DFT results

O₈TiVW₂ (space group Cm, No. 8)
functional: DFT (r2SCAN)
remark: doubtful: it includes the strain energy of another functional's geometry
energy of mixing from Ti3VO8 and W3VO8 in the Cm structure: -69.46 meV/atom

AlGa₃InP₅ (space group R3m, No. 160)
functional: PET-OMat-S (machine-learned potential)
volume: 22 Å³/atom

Ru, (10-10) surface plane, 11.7 Å thick
functional: DFT (PBEsol)
mean distance to the nearest neighbour: 2.608 Å
distance between the film's outermost nuclei: 9.876 Å
shortest distance between two atoms: 2.592 Å

In₂SSe (space group P-6m2, No. 187), neutral S self-interstitial, 32-site supercell
functional: PBE+D3(BJ)
largest shift of a host atom: 2.152 Å

Al, (111) surface plane, 21.0 Å thick
functional: DFT (PBE)
density of states within about 0.2 eV of the Fermi level: 0.391 states/eV per atom

CdTe₄Zn₃ (space group P-43m, No. 215)
functional: DFT (r2SCAN)
remark: doubtful: it includes the strain energy of another functional's geometry
energy of mixing from ZnTe and CdTe in the F-43m structure: 10.88 meV/atom

LaB5C (space group P4mm), neutral La vacancy, 56-atom cell, from the pure elements
functional: DFT (PBEsol)
remark: doubtful: it includes the strain energy of another functional's geometry
formation energy: 2.3 eV

NNaO₂ (space group Imm2, No. 44), (100) surface plane, 8.9 Å thick
functional: hybrid DFT (HSE06)
calculated smallest direct gap: 4.375 eV
measured: bulk NNaO2 (Imm2): optical gap = 3.22 eV (77 K, optical absorption onset)

CoGe₂Mn (space group P6/mmm, No. 191)
functional: DFT (r2SCAN)
density of states within about 0.4 eV of the Fermi level: 0.470 states/eV per atom
spin polarisation near the Fermi level: -13.65 %
largest spin moment on one atom: 2.190 μB

Be₅Cd₃Hg₃S₁₂Zn (space group P31m, No. 157)
functional: DFT-LDA
mean electron effective mass: 0.14 m_e

MnP-type GeNi
functional: DFT-LDA
density of states within about 0.4 eV of the Fermi level: 0.351 states/eV per atom

Sn₃Y (space group Pm-3m, No. 221), (111) surface plane, 8.0 Å thick
functional: DFT-LDA
remark: doubtful
density of states within about 0.2 eV of the Fermi level: 0.362 states/eV per atom